DFT results

In the lab, FeS (P-62c) shows a band gap of 0.1 eV (p-type). According to r2SCAN+DMFT at 600 K with a fixed double counting, paramagnetic, mackinawite (FeS) (space group P4/nmm) (double counting: fixed, bands: r2scan, kelvin: 600) has a DMFT bandgap E_g in the PM phase of 0.0 eV, a largest screened local moment along one axis from paramagnetic DMFT of 0.76 Bohr magnetons and a largest DMFT instantaneous on-site magnetic moment (z component) of 2.09 Bohr magnetons.

In the lab, Mn2B (phase not stated) shows a band gap of 0 eV (a metal, no gap). According to r2SCAN+DMFT at 600 K with a fixed double counting, paramagnetic, orthorhombic dimanganese boride has a DMFT bandgap E_g in the PM phase of 0.0 eV, an instantaneous local moment from dynamical mean-field theory of 2 Bohr magnetons and a DMFT persistent local moment of 0.43 Bohr magnetons.

At the PBEsol+DMFT at 600 K with a fixed double counting, paramagnetic level, Hf3ZrCrFeAl6 (space group Pm) shows a DMFT bandgap E_g in the PM phase of 0.0 eV, an instantaneous local moment from dynamical mean-field theory of 3.13 Bohr magnetons and a DMFT persistent local moment of 2.60 Bohr magnetons.

At the PBEsol+DMFT at 600 K with a fixed double counting, paramagnetic level, TiCoPd2 (space group P4/mmm) (double counting: fixed, bands: pbesol, kelvin: 600) shows a DMFT bandgap E_g in the PM phase of 0.0 eV, a DMFT mass enhancement 1/Z of 1.82, a linear specific-heat coefficient γ (DMFT, per f.u.) of 22.0 mJ/(mol K²), a largest screened local moment along one axis from paramagnetic DMFT of 0.65 Bohr magnetons and a largest DMFT instantaneous on-site magnetic moment (z component) of 1.61 Bohr magnetons.

In experiments on MnPt (P4/mmm), the band gap is 0 eV (metallic, no gap). According to PBEsol+DMFT at 600 K with a fixed double counting, paramagnetic, L10 platinum manganese has a DMFT bandgap E_g in the PM phase of 0.0 eV, a largest DMFT instantaneous on-site magnetic moment (z component) of 4.03 Bohr magnetons and a largest screened local moment along one axis from paramagnetic DMFT of 3.93 Bohr magnetons.

According to PBEsol+DMFT at 600 K with a fixed double counting, paramagnetic, Co4H (space group Pm-3m) (double counting: fixed, kelvin: 600) has a DMFT bandgap E_g in the PM phase of 0.0 eV, a DMFT mass enhancement 1/Z of 2.10, a linear specific-heat coefficient γ (DMFT, per f.u.) of 59.7 mJ/(mol K²), a largest screened local moment along one axis from paramagnetic DMFT of 0.90 Bohr magnetons and a largest DMFT instantaneous on-site magnetic moment (z component) of 1.67 Bohr magnetons.

At the r2SCAN+DMFT at 600 K with a fixed double counting, paramagnetic level, Li2Nb2Fe3CoP4 (space group P-42m) (double counting: fixed, bands: r2scan, kelvin: 600) shows a DMFT bandgap E_g in the PM phase of 0.0 eV, a largest screened local moment along one axis from paramagnetic DMFT of 0.99 Bohr magnetons and a largest DMFT instantaneous on-site magnetic moment (z component) of 1.88 Bohr magnetons.

According to r2SCAN+DMFT at 600 K with a fixed double counting, paramagnetic, Y2Re3Mn3Al2B2 (space group Cm) (double counting: fixed, kelvin: 600) has a DMFT bandgap E_g in the PM phase of 0.0 eV, a largest screened local moment along one axis from paramagnetic DMFT of 2.30 Bohr magnetons and a largest DMFT instantaneous on-site magnetic moment (z component) of 2.84 Bohr magnetons.

According to r2SCAN+DMFT at 600 K with a fixed double counting, paramagnetic, Hf2NbCrC4 (space group R-3m) (double counting: fixed, bands: r2scan, kelvin: 600) has a DMFT bandgap E_g in the PM phase of 0.0 eV, a largest screened local moment along one axis from paramagnetic DMFT of 1.60 Bohr magnetons and a largest DMFT instantaneous on-site magnetic moment (z component) of 2.39 Bohr magnetons.

At the r2SCAN+DMFT at 600 K with a fixed double counting, paramagnetic level, MnCoNi2Si2 (space group P-3m1) (double counting: fixed, kelvin: 600) shows a DMFT bandgap E_g in the PM phase of 0.0 eV and a largest DMFT instantaneous on-site magnetic moment (z component) of 3.24 Bohr magnetons.

At the PBEsol+DMFT at 600 K with a fixed double counting, paramagnetic level, TiFeAl (space group Pnma) (double counting: fixed, bands: pbesol, kelvin: 600) shows a DMFT bandgap E_g in the PM phase of 0.0 eV, a DMFT mass enhancement 1/Z of 2.60, a linear specific-heat coefficient γ (DMFT, per f.u.) of 37.9 mJ/(mol K²), a largest screened local moment along one axis from paramagnetic DMFT of 1.30 Bohr magnetons and a largest DMFT instantaneous on-site magnetic moment (z component) of 2.09 Bohr magnetons.

According to r2SCAN+DMFT at 600 K with a fixed double counting, paramagnetic, ScZr2NbFe8 (space group R3m) has a DMFT bandgap E_g in the PM phase of 0.0 eV, a largest DMFT instantaneous on-site magnetic moment (z component) of 1.98 Bohr magnetons and a largest screened local moment along one axis from paramagnetic DMFT of 0.83 Bohr magnetons.